First-principles data

monoclinic BaP2O5F2 (C2) | LDA | computed least direct gap: 5.45 eV
rhombohedral AgBeAlO3 (R3m) | r²SCAN | computed least direct gap: 3.30 eV
rhombohedral NaOH (R3m) | PBE0 | computed least direct gap: 5.73 eV | density: 1.89 g/cm³; vs expt.: NaOH (Cmcm): density 2.03 g/cm³
monoclinic Zn2Se7 (C2) | HSE06 | computed least direct gap: 1.66 eV
K2PdCl4 (P4/mmm) | HSE06 | computed least direct gap: 3.16 eV; vs expt.: optical gap 1.83 eV (single crystal, 8 K, optical absorption)
antifluorite K2PtBr6 | HSE06 | computed least direct gap: 1.96 eV
rhombohedral Ti2Ru3Sb2 (R3m) | r²SCAN | computed least direct gap: 0.99 eV
CsTa(BO3)2 (R-3m) | HSE06 | computed least direct gap: 4.57 eV | density: 4.91 g/cm³ | energy above competing phases: 21 meV/atom
monoclinic NbCl4 (C2/m) | HSE06 | computed least direct gap: 2.07 eV
hexagonal KZn(CO3)F (P-6) | HSE06 | computed least direct gap: 7.39 eV
orthorhombic NaCa3Ag2Sb3 (Amm2) | HSE06 | computed least direct gap: 0.83 eV | density: 5.11 g/cm³ | energy above competing phases: -1 meV/atom
hexagonal AgScO2 (P63/mmc) | HSE06 | computed least direct gap: 4.24 eV
monoclinic Y4CdBr12 (C2/m) | HSE06 | computed least direct gap: 1.05 eV
tetragonal NaAlSe2 (I-42d) | HSE06 | computed least direct gap: 3.69 eV | density: 3.25 g/cm³ | energy above competing phases: -60 meV/atom
orthorhombic K2TeSe2 (Immm) | HSE06 | computed least direct gap: 1.20 eV
cubic Rb2AgInBr6 (Fm-3m) | HSE06 | computed least direct gap: 1.26 eV
Na2BaSrH6 (R3) | r²SCAN | computed least direct gap: 3.77 eV
triclinic AuIBr2Cl2 (P-1) | HSE06 | computed least direct gap: 1.46 eV
trigonal ThCu2As2 (P-3m1) | HSE06 | computed least direct gap: 1.10 eV | density: 8.46 g/cm³
tetragonal Ba3CaTi4O12 (P4mm) | r²SCAN | computed least direct gap: 2.37 eV
monoclinic AgAuO3 (Cc) | HSE06 | computed least direct gap: 1.91 eV | computed band gap with spin-orbit coupling: 1.58 eV
rhombohedral AgNO3 (R3c) | HSE06 | computed least direct gap: 3.76 eV
monoclinic NbO2(OCN) (P21) | rev-vdW-DF2 | computed least direct gap: 2.88 eV
rhombohedral ZnIn4SeS4 (R3m) | HSE06 | computed least direct gap: 0.69 eV